DFT results

formula & symmetry & system & experiment & theory & remark & result \\
\hline
Mg$_{3}$CdHg$_{2}$Zn$_{2}$Te$_{8}$ & C2 & - & - & PBEsol+D3(BJ) & - & hole conductivity effective mass (directional harmonic mean) 0.246 mₑ; ΔE$_{mix}$ vs. I-4 Cd$_{2}$HgZnTe$_{4}$ and I-4 Mg$_{2}$HgZnTe$_{4}$ -0.111 meV per atom \\
Sc$_{2}$Pd$_{3}$Al$_{3}$ & P-4m2 & neutral aluminum antisite on the palladium site (next to 6 Al, 2 Pd and 4 Sc), 32-atom cell & - & DFT-PBEsol & - & average outward breathing displacement of the defect's nearest neighbours 0.015 Å; largest atomic shift in the host crystal 0.117 Å \\
Sc3InGa2N6 & Cm & - & - & DFT (r2SCAN) & - & static k value 50.7 \\
AuCu3-type LaBi$_{3}$ (111) surface & - & 5.8 Å film & - & LDA (VWN) & - & DOS within ~0.2 eV of E$_{F}$ 0.908 states/eV per atom \\
HfSTe & P3m1 & bismuth substitutional on tellurium, 1 in 9 & - & PBE+D3(BJ) & - & substitution energy E$_{sub}$ 1.36 eV \\
WSTe & Cm & 2D slab, 2 layers & - & r²SCAN+rVV10 & doubtful & conduction band minimum below the vacuum level 3.33 eV \\
Hf$_{3}$Sb & P6$_{3}$/mmc & - & - & DFT-PBE & - & DOS within ~0.4 eV of E$_{F}$ 0.999 states/eV per atom \\
BiSbTe$_{3}$ & R3m & 2D slab, 1 layer & - & r²SCAN+rVV10 & - & theoretical direct band gap 1.191 eV \\
Mn2V2O7 & C2/m & N substituting for O (4-fold site), 1 in 21 & - & DFT-PBEsol & - & M$_{tot}$ per cell 29 μB; maximum site-projected spin moment 3.620 μB \\
orthorhombic perovskite calcium zirconium sulfide & - & - & - & DFT-PBE & - & ρ$_{calc}$ 3.369 g/cm³; average nearest-neighbour interatomic distance 2.610 Å; cell parameter a 7.070 Å; lattice parameter b 9.645 Å; c 6.577 Å; S–neighbour distance averaged over the 3 closest atoms 2.659 Å \\
TaWS2Se2 & P3m1 & neutral W-on-Ta antisite, 24-atom cell, from the pure elements & - & rev-vdW-DF2 & - & E$_{form}$ 0.70 eV \\
Pb$_{3}$S$_{2}$Se & P-3m1 & - & - & DFT-PBEsol & - & lowest optical phonon frequency at Γ (imaginary shown as negative) 45.48 1/cm \\
GePtS2Se2 & P2/m & sheet, 1 layer & - & HSEsol & - & conduction band minimum below the vacuum level 4.75 eV \\
monoclinic NbTe2 & C2/m & - & - & PBE+D3(BJ) & - & DOS within ~0.4 eV of E$_{F}$ 0.411 states/eV per atom \\
Ge$_{2}$Sb$_{4}$Se$_{3}$Te$_{5}$ & - & neutral missing antimony atom (site 2 of 4) in a sheet, 28-atom cell, from the pure elements & - & PET-OMAD-S (machine-learned potential) & - & E$_{form}$ 0.61 eV \\
HfTiSi4 & F222 & (110) surface, 4.2 Å film & - & DFT-PBEsol & doubtful & DOS within ~0.2 eV of E$_{F}$ 0.446 states/eV per atom \\
sodium hydride (NaH) & Fm-3m & - & volume 14.53 Å³/atom (diffraction) & DFT-PBE & - & average volume per atom 14.1 A^3/atom \\
Cd3In & R-3m & - & - & DFT (r2SCAN) & - & DOS within ~0.2 eV of E$_{F}$ 0.362 states/eV per atom; mean magnitude of the group velocity on the Fermi surface 10.47 10⁵ m/s \\
CoNiGeSi & P2$_{1}$ & - & - & DFT-PBE & - & cell parameter a 4.565 Å; lattice parameter b 4.589 Å; c 4.583 Å; ρ$_{calc}$ 7.552 g/cm³; average nearest-neighbour interatomic distance 2.358 Å; angle β between the conventional lattice vectors a and c 90.91 ° \\
hafnium zirconate (HfZrO$_{4}$) & I4$_{1}$/a & (110) surface, 5.4 Å film & - & DFT-PBEsol & - & surface energy per unit area 1.77 J/m2 \\
PdMg$_{3}$ (111) surface & Pm-3m & 7.2 Å film & - & DFT-PBE & - & theoretical bandgap energy 0.00 eV \\
Ga$_{2}$AlN$_{3}$ & P3m1 & neutral missing aluminum atom (site 1 of 2), 36-atom cell & Ga2AlN3 (alloy, P63mc): band gap 4.09 eV (film, photoluminescence peak) & HSE06@PBE & - & theoretical max. energy gap near E$_{F}$ 1.355 eV; theoretical ε(lowest unoccupied) − ε(highest occupied) 0.578 eV; M$_{tot}$ per cell 2.998 μB; maximum site-projected spin moment 0.249 μB \\
TaNb$_{4}$N$_{5}$ & P-6m2 & carbon substitutional on nitrogen (site 1 of 3), 1 in 20 & - & DFT (r2SCAN) & - & DOS within ~0.4 eV of E$_{F}$ 0.146 states/eV per atom \\
Li$_{2}$NbBiO$_{6}$ & R-3 & - & - & DFT (LDA) & - & hole conductivity effective mass (directional harmonic mean) 2.171 mₑ \\